First-principles data

[PBEsol, Reuss's bound at 300 K] rhombohedral Ca3Gd2Nb5N10 (space group R-3m): Reuss lower bound on the bulk modulus at T = 300 K from GGA-PBEsol = 208.2 GPa
[PBEsol, Reuss's bound at 300 K] rhombohedral CsTlO2 (space group R-3m): Reuss lower bound on the bulk modulus at T = 300 K from GGA-PBEsol = 72 GPa
[PBEsol, Reuss's bound at 300 K] rhombohedral Rh4Pt2Al7 (space group R-3m): Reuss lower bound on the bulk modulus at T = 300 K from GGA-PBEsol = 182.4 GPa
[PBEsol, Reuss's bound at 300 K] PaIr2Ga (space group P63/mmc): Reuss lower bound on the bulk modulus at T = 300 K from GGA-PBEsol = 201.2 GPa
[PBEsol, Reuss's bound at 300 K] hexagonal YCuSi (space group P63/mmc): Reuss lower bound on the bulk modulus at T = 300 K from GGA-PBEsol = 94.2 GPa
[PBEsol, Reuss's bound at 300 K] Th2TiGeO8 (space group I-4m2): Reuss lower bound on the bulk modulus at T = 300 K from GGA-PBEsol = 160 GPa
[PBEsol, Reuss's bound at 300 K] orthorhombic Hf6Ti7B16 (space group Imm2): Reuss lower bound on the bulk modulus at T = 300 K from GGA-PBEsol = 216 GPa
[PBEsol, Reuss's bound at 300 K] NaNb3O6 (space group Immm): Reuss lower bound on the bulk modulus at T = 300 K from GGA-PBEsol = 154.7 GPa
[PBEsol, Reuss's bound at 300 K] cubic Co2BeSi (space group Fm-3m): Reuss lower bound on the bulk modulus at T = 300 K from GGA-PBEsol = 234.7 GPa
[PBEsol, Reuss's bound at 300 K] G-phase Sc6Ni16Si7: Reuss lower bound on the bulk modulus at T = 300 K from GGA-PBEsol = 166.4 GPa
[PBEsol, Reuss's bound at 300 K] cubic CuBe (space group Pm-3m): Reuss lower bound on the bulk modulus at T = 300 K from GGA-PBEsol = 146.9 GPa
[PBEsol, Reuss's bound at 300 K] cubic Re2Co21B6 (space group Fm-3m): Reuss lower bound on the bulk modulus at T = 300 K from GGA-PBEsol = 277.3 GPa
[PBEsol, Reuss's bound at 300 K] LuIrBe (space group P63/mmc): Reuss lower bound on the bulk modulus at T = 300 K from GGA-PBEsol = 122.1 GPa
[PBEsol, Reuss's bound at 300 K] half-Heusler LiMgP: Reuss lower bound on the bulk modulus at T = 300 K from GGA-PBEsol = 52.4 GPa
[PBEsol, Reuss's bound at 300 K] orthorhombic zinc diphosphide (ZnP2) (space group Pna21): Reuss lower bound on the bulk modulus at T = 300 K from GGA-PBEsol = 75 GPa [experiment: ZnP2 (P41212): bulk modulus = 63.6 GPa (single crystal, ultrasonic velocities)]